When Ag16Mg7PoO32 [I-4] is calculated with DFT (PBEsol), the V/N is 12 A^3/atom.

When triclinic Bi$_{17}$In$_6$SbO$_{36}$ [#1] is calculated with r2SCANh, the V/N is 16 A^3/atom.

When rhombohedral Sr$_5$Al$_9$ [#166] is calculated with DFT (r2SCAN), the V/N is 25 A^3/atom. Experimentally, it has a volume of 25.47 Å³/atom (diffraction).

We ran r2SCAN+rVV10 on SmSb3Se6 [P21/m] and found that its V/N is 28 A^3/atom.

When hexagonal BaAu$_3$Bi$_3$ [#176] is calculated with DFT (r2SCAN), the V/N is 29 A^3/atom.

We ran hybrid DFT (HSE06) on tetragonal AgZn$_2$InPo$_4$ [#121] and found that its V/N is 35 A^3/atom.

When face-centered cubic Cd is calculated with DFT (r2SCAN), the V/N is 22 A^3/atom. As measured, Cd (P63/mmc) has a volume of 21.59 Å³/atom (diffraction).

When monoclinic Cu$_2$Ga$_2$TeS$_3$ [#5] is calculated with r2SCAN+rVV10, the V/N is 20 A^3/atom.

We ran DFT (r2SCAN) on monoclinic MoO$_2$ and found that its V/N is 11 A^3/atom. In experiments on MoO2 (P21/c), the volume is 10.83 Å³/atom (diffraction).

When beta-MoB$_2$ is calculated with DFT (r2SCAN), the V/N is 9 A^3/atom. When MoB2 (P6/mmm) is measured, the volume is 8.36 Å³/atom (diffraction).

We ran DFT (r2SCAN) on monoclinic LiTa$_{11}$Si$_{24}$ [#5] and found that its V/N is 14 A^3/atom.

We ran DFT (r2SCAN) on trigonal BaBi$_2$O$_6$ [#162] and found that its V/N is 18 A^3/atom.